Computed values

Crystal & Space group & Case & experiment & Functional & Remark & Result \\
\hline
gamma′-Co3Ti & - & (110) biaxial strain, ε∥ = +2.4%, ε⊥ = 0 & - & LDA & - & density of states within about 0.2 eV of the Fermi level 1.357 states/eV per atom; mean Fermi velocity 2.147 10⁵ m/s; spin polarisation near the Fermi level -60.50 %; largest spin moment on one atom 1.040 μB \\
AuAl & P63/mmc & on the lattice of AuSn & - & OFR2 & - & density of states within about 0.2 eV of the Fermi level 0.521 states/eV per atom; mean Fermi velocity 8.404 10⁵ m/s \\
orthorhombic GaInAg & Ima2 & - & - & HSE06 & - & density of states within about 0.2 eV of the Fermi level 0.322 states/eV per atom \\
tetragonal Li4Pt2Ba & I4/mmm & lattice parameters set to BaPt2Au4 values & - & PBEsol & - & density of states within about 0.2 eV of the Fermi level 0.606 states/eV per atom \\
rhombohedral RuIr2Ba & R3m & - & - & MVS & - & density of states within about 0.2 eV of the Fermi level 1.166 states/eV per atom; mean Fermi velocity 2.637 10⁵ m/s \\
rhombohedral RuPdF6 & R-3 & biaxial ε∥ = +0.5%, (0001) plane & - & r2SCAN & doubtful: two programs disagree under PBEsol & density of states within about 0.2 eV of the Fermi level 0.556 states/eV per atom \\
hexagonal TiHfCN & P-6m2 & - & - & HSE06 & - & density of states within about 0.2 eV of the Fermi level 0.244 states/eV per atom \\
cubic In2Pt & Fm-3m & biaxial ε∥ = -2.4%, (111) plane & - & r2SCAN-L & - & density of states within about 0.2 eV of the Fermi level 0.386 states/eV per atom; mean Fermi velocity 11.07 10⁵ m/s; energy relative to the unstrained cell 12.03 meV/atom; mean in-plane stress, positive in tension -3.135 GPa \\
Ta4WMoCu2 & Amm2 & - & - & vdW-DF3-opt1 & - & density of states within about 0.2 eV of the Fermi level 0.763 states/eV per atom \\
tetragonal Co2CaSiSb & I4mm & (001) biaxial strain, ε∥ = +2.4%, ε⊥ = 0 & - & optB88-vdW & - & density of states within about 0.2 eV of the Fermi level 0.777 states/eV per atom \\
fluorite-type PtSn2 & Fm-3m & -2.4% biaxial strain in the (110) plane & - & HSE06 & - & density of states within about 0.2 eV of the Fermi level 0.272 states/eV per atom; mean Fermi velocity 10.05 10⁵ m/s; energy relative to the unstrained cell 11.46 meV/atom; mean in-plane stress, positive in tension -3.674 GPa \\
RuRh3Al4 & P4/mmm & - & - & HSE06 & - & density of states within about 0.2 eV of the Fermi level 0.145 states/eV per atom \\
Fe3Ge & Pm-3m & +1.6% biaxial strain in the (001) plane & unstrained Fe3Ge (Pm-3m): ordered moment = 2.2 μB (for Fe, by magnetisation measurements) & HSE06 & - & density of states within about 0.2 eV of the Fermi level 0.351 states/eV per atom; spin polarisation near the Fermi level -29.96 %; largest spin moment on one atom 3.029 μB; energy relative to the unstrained cell 2.592 meV/atom; mean in-plane stress, positive in tension 2.145 GPa \\
orthorhombic niobium monohydride (NbH) & Cccm & - & - & vdW-DF3-opt2 & - & density of states within about 0.2 eV of the Fermi level 0.285 states/eV per atom; mean Fermi velocity 6.314 10⁵ m/s \\
Ti4N5 & I4/m & - & - & TM & - & density of states within about 0.2 eV of the Fermi level 0.221 states/eV per atom \\
tetragonal Cu3WMg2 & P4/mmm & lattice parameters set to Mg2WRh3 values & - & SOGGA & - & density of states within about 0.2 eV of the Fermi level 0.410 states/eV per atom \\